DFT results

When rocksalt OZn [Fm-3m, #225] is calculated with PBEsol (remark: doubtful), the bulk modulus B is 187 GPa. Measurements on it find a bulk modulus of 191 GPa (powder, 300 K, X-ray P-V-T Birch-Murnaghan fit). We ran PBE on tetragonal HfO8Zr3 [P-4m2, #115] (+0.8% biaxial strain parallel to (001)) and found that its energy relative to the unstrained structure is 2.283 meV atom⁻¹ and its mean biaxial stress (tension positive) is 4.215 GPa. When Cs2TaNbO6 [P4/mmm] is calculated with MACE-MPA-0 (machine-learned potential) (remark: without LO-TO splitting), the highest optical phonon frequency at Γ is 664 cm-1. When hexagonal Bi2NiTb [P6/mmm, #191] is calculated with PBE, the lattice parameter a is 12.89 Å and the c is 4.237 Å. We ran PBE on CdPbO2 [P4mm] (at 3 GPa) and found that its V/N is 17.2 Å3/atom. We ran RPBE on trigonal Br2KTl [P-3m1, #164] and found that its bulk modulus B is 13 GPa. When orthorhombic HfO6Sr2Ti [Amm2, #38] (uniaxial [010] strain of -3%) is calculated with PBEsol (remark: doubtful), the hole effective mass (harmonic mean over directions) is 1.443 mₑ. When rhombohedral Mg3O5Zn2 [R-3m, #166] (under an applied pressure of 8 GPa) is calculated with PBE, the me* is 0.33 mₑ. We ran revTPSS on tetragonal CaO6SrTi2 [P4/mmm, #123] (at the lattice parameters of CaSrZr2O6) and found that its calculated smallest valence-to-conduction band gap at the same k-point is 1.821 eV. We ran HSE06 on hexagonal PbS2Zn [P-6m2, #187] and found that its calculated smallest valence-to-conduction band gap at the same k-point is 1.007 eV. We ran PBE on orthorhombic BiKO6Sn2 [Amm2, #38] and found that its longest K bond length in the first coordination shell is 3.601 Å. We ran LDA on monoclinic Ba2Ge2Se3Te3 [Cm, #8] and found that its average DOS within approximately ±0.2 eV of the Fermi level is 0.356 states/eV per atom. When orthorhombic Li2O3Si [Cmc21, #36] (-2.4% biaxial strain parallel to (100)) is calculated with r2SCAN, the minimum optical phonon frequency ω_min at the Γ point (imaginary modes negative) is 218.7 cm-1, the ε∞ (isotropic average) is 2.584 and the orientationally averaged refractive index in the long-wavelength limit is 1.607. Experimentally, unstrained Li2O3Si (Cmc21) has a refractive index of 1.584 (at 589 nm, least principal value). We ran MACE-MPA-0 (machine-learned potential) on orthorhombic Pt2ScV [Amm2, #38] and found that its V/N is 16.5 Å3/atom. When orthorhombic CrO3Y is calculated with revTPSS (remark: not the ground state), the magnetization M is 0.60 μ_B/atom. We ran LDA on trigonal CoNiRuSi6 [P3m1, #156] (+1.5% equibiaxial strain in (0001), other strain components zero) and found that its calculated band gap Eg is 0.00 eV. We ran PBE+D3 on rhombohedral Sb2Se2Te [R3m, #160] (+2% equibiaxial strain in (0001), other strain components zero) and found that its energy relative to the unstrained structure is 7.115 meV atom⁻¹ and its mean biaxial stress (tension positive) is 1.923 GPa. We ran GW (G₀W₀@PBE) on SnGeSeTe [Pm] and found that its calculated smallest valence-to-conduction band gap at the same k-point is 0.824 eV. We ran PBE on MgCo6Ge3Si3 [P-6m2] (at 1.5 GPa) and found that its V/N is 12.5 Å3/atom. We ran r²SCAN+rVV10 on orthorhombic BN [Fmm2, #42] (under uniaxial strain of +2.4% in the [100] direction, other dimensions fixed) and found that its hole effective mass (harmonic mean over directions) is 0.940 mₑ, its energy relative to the unstrained structure is 13.81 meV atom⁻¹ and its σ_uniaxial (tensile > 0) is 20.78 GPa. When tetragonal BrISr [P4/nmm, #129] is calculated with PBE+D3(BJ), the calculated band gap Eg is 3.14 eV. In the lab, BrISr (Pnma) shows an optical gap of 5.7 eV (78 K). When tetragonal NbO4Ti [P-4m2, #115] is calculated with LDA, the average DOS within approximately ±0.2 eV of the Fermi level is 0.788 states/eV per atom, the spin polarization near the Fermi level is 57.15 % and the largest single-site spin moment (m_max) is 0.411 μB. We ran PET-MAD-S 1.6 (machine-learned potential) on tetragonal N11Na3V6 [P4bm, #100] (+3.6% equibiaxial strain in (100), other strain components zero) and found that its energy relative to the unstrained structure is 14.26 meV atom⁻¹ and its mean biaxial stress (tension positive) is 4.402 GPa. We ran r2SCAN on monoclinic HfSi4Ti3 [Pm, #6] (+2.25% shear, axes [100] and [010]) and found that its average nearest-neighbor distance ⟨dNN⟩ is 2.485 Å, its minimum first-shell coordination distance d_min of Hf is 2.636 Å and its longest Hf bond length in the first coordination shell is 2.867 Å.